BiB$_{2}$O$_{4}$F (space group P3$_{2}$) was studied in HSE06, where its computed E$_{g}$^dir equals 6.02 eV, its computed band gap in the presence of spin-orbit coupling equals 5.09 eV, its mass density equals 6.12 g/cm³ and its E$_{hull}$ (compound itself excluded from the hull) equals -21 meV/atom. As measured, it has a band gap of 4.43 eV (powder, 295 K, UV-Vis diffuse reflectance).
LuHf$_{2}$Ru$_{3}$Si$_{3}$ (space group Ima2) was studied in r²SCAN+rVV10, where its current spin polarization (I$_{maj}$ − I$_{min}$)/(I$_{maj}$ + I$_{min}$) equals 0.0 %, its rms electron velocity at the Fermi level equals 3.67 10⁵ m/s, its lowest plasma frequency ω$_{p}$ along any direction equals 1.24 eV, its resistivity scaling figure of merit ρ$_{0}$ × λ equals 26.4 10⁻¹⁶ Ω m², its best-axis ρλ product equals 11.1 10⁻¹⁶ Ω m² and its ρλ figure of merit along the least favorable axis equals 96.7 10⁻¹⁶ Ω m².